First-principles data

Si₂PF₁₁ (P3m1) was studied in r2SCAN+rVV10, where its formation energy equals -3.1 eV/atom. Within r2SCAN meta-GGA, LaPd₇B₂ (P6̄m2) is found to have a formation energy of -0.3 eV/atom. LiRhIn₂ (Fm3̄m) was studied in r2SCAN meta-GGA, where its formation energy equals -0.5 eV/atom. SbBO₄ (I4̄) was studied in r2SCAN+rVV10, where its formation energy equals -1.8 eV/atom. Within r2SCAN+rVV10, Zr2Bi (I4/mmm) is found to have a formation energy of -0.4 eV/atom. WH2 (Fm-3m) was studied in r2SCAN meta-GGA, where its formation energy equals 0.3 eV/atom. Within r2SCAN meta-GGA, LaIrGeO (P4/nmm) is found to have a formation energy of -2.0 eV/atom. PaRu3C (Pm-3m) was studied in r2SCAN meta-GGA, where its formation energy equals -0.3 eV/atom. In4Nb2O7 (P-3m1) was studied in r2SCAN meta-GGA, where its formation energy equals -1.9 eV/atom. Ta₃Ni₅P₄ (Pm) was studied in r2SCAN meta-GGA, where its formation energy equals -0.7 eV/atom. CoCuAl₂ (Cmme) was studied in r2SCAN meta-GGA, where its formation energy equals -0.4 eV/atom. BaSrNI (P2/m) was studied in r2SCAN+rVV10, where its formation energy equals -1.3 eV/atom. Within r2SCAN meta-GGA, LiZnAs (Pnma) is found to have a formation energy of -0.6 eV/atom. Within r2SCAN meta-GGA, KAg₂TaS₄ (I4̄2m) is found to have a formation energy of -0.9 eV/atom. Measurements on SnO (P4/nmm) find a formation enthalpy of -68.4 kcal/mol (single crystal, 298 K). Within r2SCAN+rVV10, α-SnO (P4/nmm) is found to have a formation energy of -1.4 eV/atom. Rb₂Ge₂O₅ (R3̄c) was studied in r2SCAN+rVV10, where its formation energy equals -1.9 eV/atom. Within r2SCAN+rVV10, SrCo2BP (I4mm) is found to have a formation energy of -0.6 eV/atom. Within r2SCAN meta-GGA, CsHfO(AsO₄) (Pna2₁) is found to have a formation energy of -2.5 eV/atom. Within r2SCAN+rVV10, LiScMg₂Si₂ (P4̄m2) is found to have a formation energy of -0.3 eV/atom. YBiCI₂ (P3m1) was studied in r2SCAN+D4, where its formation energy equals -0.5 eV/atom. Ca₄Ga₃Te (Cmcm) was studied in GGA-PBE, where its formation energy equals -0.7 eV/atom. NaSrNi2N2 (P-4m2) was studied in r2SCAN meta-GGA, where its formation energy equals -0.3 eV/atom. In experiments on LiBF4 (P3121), the formation enthalpy is -1843 kJ/mol, or -3.184 eV/atom (298.15 K, National Bureau of Standards critical evaluation of thermochemical measurements). LiBF₄ (Pmn2₁) was studied in GGA-PBEsol, where its formation energy equals -3.0 eV/atom. In experiments on SrWO4 (I41/a), the formation enthalpy is -1639 kJ/mol (298 K, Barin's thermochemical tables). SrWO₄ (P6₂22) was studied in r2SCAN meta-GGA, where its formation energy equals -2.8 eV/atom. NaBiF₄ (P3) was studied in rev-vdW-DF2, where its formation energy equals -2.7 eV/atom. Experiment gives GaPO4 (trigonal, P3121) a formation enthalpy of -1413 kJ/mol. GaPO4 (C2221) was studied in r2SCAN meta-GGA, where its formation energy equals -2.3 eV/atom. Within r2SCAN meta-GGA, Li₈Ca₃MgF₁₆ (P4mm) is found to have a formation energy of -3.6 eV/atom. rhombohedral PbZrO3 (R3m) was studied in GGA-PBEsol, where its formation energy equals -2.5 eV/atom. Sn₂Sb₁₂P₇ (P3̄) was studied in r2SCAN meta-GGA, where its formation energy equals 0.1 eV/atom. olivine-type Li₂ZnI₄ was studied in r2SCAN+rVV10, where its formation energy equals -1.1 eV/atom. Sr₂Cu₃O₅ (Immm) was studied in rev-vdW-DF2, where its formation energy equals -1.6 eV/atom. Within r2SCAN+rVV10, MgZr2N2I4 (C2/m) is found to have a formation energy of -1.4 eV/atom.